Simulation summary

Task: estimate the SevenNet-l3i5 (machine-learned potential) result for YSeO (space group Cmce, no. 64).
Answer: B0 82 GPa

As measured, Ta2O5 (Amm2) has a band gap of 4.0 eV (powder, diffuse reflectance).
Q: What does HSE06 hybrid DFT give for tantalum(V) oxide (Ta2O5) (space group Cmmm, no. 65)?
A: The computed minimum direct band gap is 4.205 eV.

Q: What does PET-MAD-S 1.6 (machine-learned potential) give for ordered Cd0.5Mg0.5Se0.25S0.75 (space group C2, no. 5)?
A: The Voigt–Reuss–Hill shear modulus is 17.82 GPa, the Young's modulus (Voigt–Reuss–Hill average) is 48.36 GPa, the ν (Hill average) is 0.357, the longitudinal sound velocity vl (polycrystalline) is 4.620 km s⁻¹, the S-wave velocity of the polycrystalline material is 2.177 km s⁻¹ and the Debye characteristic temperature from elastic data is 250.2 K.

Q: What does GGA-PBEsol give for Pr2CaS3 (space group P-3m1, no. 164) (constrained to the CaLu2S3 lattice)?
A: The density of electronic states g(E) within roughly 0.2 eV on either side of the Fermi level is 2.019 states/eV per atom, the spin polarisation near the Fermi level is 84.80 % and the maximum local spin moment is 1.930 μ_B.

Task: estimate the GGA-PBEsol result for lutetium oxyselenide (Lu2O2Se) (space group P-3m1, no. 164).
Answer: ε(0) 14.2

Task: estimate the optB88-vdW result for Zn3TeS2 (space group I212121).
Answer: heat of formation -0.63 eV per atom

Task: estimate the GAM result for WZnN2 (space group P63/mmc, no. 194).
Answer: volume per atom 10.1 A^3/atom

Task: estimate the r2SCAN meta-GGA result for ordered Mg0.5Zn0.25Cd0.25Te (space group Pm, no. 6) (biaxially strained by -1.2% in the (001) plane).
Answer: computed minimum direct band gap 2.058 eV

Q: What does DFT-LDA give for Zn5CuIr2 (space group I4/mmm, no. 139)?
A: The heat of formation is -0.20 eV per atom.

Task: estimate the HSE06 hybrid DFT result for SrScZn4 (space group Pmmm) (on the lattice of CaScZn4) (remark: without LO-TO splitting).
Answer: highest phonon wavenumber at q = 0 (without LO–TO splitting) 233 cm^-1

Task: estimate the r2SCAN meta-GGA result for CuMo (space group Pmma, no. 51).
Answer: heat of formation 0.25 eV per atom

Task: estimate the GGA-PBEsol result for Ti3RuZn4 (space group P4/mmm).
Answer: density of electronic states g(E) within roughly 0.2 eV on either side of the Fermi level 0.874 states/eV per atom

Q: What does r2SCAN meta-GGA give for MnP-type vanadium(II) sulfide?
A: The density of electronic states g(E) within roughly 0.4 eV on either side of the Fermi level is 0.828 states/eV per atom.

Measurements on CdAl2S4 (I-4) find a band gap of 4.2 eV (tetragonal, approximate).
Task: estimate the GGA-PBEsol result for defect chalcopyrite cadmium aluminum sulfide.
Answer: computed minimum direct band gap 2.873 eV

Q: What does DSH give for Ca2MnO3 (space group Immm)?
A: The computed VBM–CBM gap is 5.57 eV.

Q: What does optB86b-vdW give for In2ZnS2TeSe (space group P1, no. 1) (remark: doubtful: it includes the strain energy of another functional's geometry)?
A: The heat of formation is -0.57 eV per atom.

Task: estimate the GGA-PBEsol result for GaInY (space group P3m1, no. 156).
Answer: c13 58.13 GPa, c33 57.82 GPa, c44 61.60 GPa, ν (Hill average) 0.276, longitudinal sound velocity vl (polycrystalline) 4.008 km s⁻¹ and S-wave velocity of the polycrystalline material 2.232 km s⁻¹

Q: What does r2SCAN-L give for InSc3O (space group Pmmm, no. 47)?
A: The density of electronic states g(E) within roughly 0.2 eV on either side of the Fermi level is 0.587 states/eV per atom.

Q: What does GGA-PBEsol give for aluminum orthoniobate (AlNbO4) (space group F-43m, no. 216) (remark: doubtful)?
A: The mh* (harmonic average over directions) is 2.350 m_0.

Q: What does LAK give for Th2N2Se (space group P-3m1, no. 164) (-1% strain applied along the [1-100] axis)?
A: The strain-induced change in total energy is 0.952 meV atom⁻¹ and the uniaxial stress (+ tensile, − compressive) is -1.401 GPa.

Q: What does HISS+SOC give for GeSb2Se4 (space group R-3m, no. 166) (pressurized to 0.5 GPa)?
A: The computed minimum direct band gap is 0.368 eV.

Task: estimate the MACE-MPA-0+D3(BJ) (machine-learned potential) result for SrCaSb (space group I4/mmm) (at 6 GPa).
Answer: volume per atom 28.8 A^3/atom

Q: What does PET-OMAD-S+D3(BJ) (machine-learned potential) give for ordered WS0.75Se1.25 (space group P3m1, no. 156) (under biaxial strain of +2.4% in the (0001) plane, other dimensions fixed)?
A: The lowest optical-branch frequency at the BZ center (negative for an imaginary mode) is 19.04 cm^-1.

In the lab, Ni2Ta (I4/mmm) shows a volume of 13.11 Å³/atom (diffraction).
Q: What does r2SCAN meta-GGA give for C11b Ni2Ta?
A: The volume per atom is 12.9 A^3/atom.